| crystal | symmetry | system | functional | remark | result | experiment |
|---|---|---|---|---|---|---|
| Sc2Mo4Al3C3 | Cmcm | (001) in-plane biaxial strain of +1.6% | r2SCAN | - | calculated band gap Eg 0.00 eV | - |
| In3Al2GaSe4Te2 | - | 2D sheet | PBE0@PBE | - | calculated band gap Eg 2.99 eV | - |
| wurtzite gallium phosphide | - | (10-10) in-plane biaxial strain of +2% | CHGNet 0.3.0 (machine-learned potential) | without LO-TO splitting | highest Γ-point phonon frequency 222 cm-1 | unstrained GaP (zinc blende, F-43m): highest zone-centre phonon = 367 cm⁻¹ (Raman spectroscopy) |
| LiPbSi | P63/mmc | - | LDA | - | lowest optical phonon frequency at Γ (imaginary shown as negative) 44.98 cm-1 | - |
| ZrMo2 Laves phase | - | -0.8% [110] uniaxial strain | LDA | - | DOS within ~0.2 eV of EF 0.560 states/eV per atom | - |
| Sc2LuAlO6 | P-6m2 | - | r2SCAN | - | atomic volume 12.0 Å3/atom | - |
| ZrNiAl | P-62m | (11-20) in-plane biaxial strain of +2% | PET-MAD-S 1.6 (machine-learned potential) | - | strain energy 7.819 meV per atom; mean biaxial stress (tension positive) 3.882 GPa | - |
| cubic KPbCl3 | - | - | WC | - | electron effective mass 0.25 m₀ | - |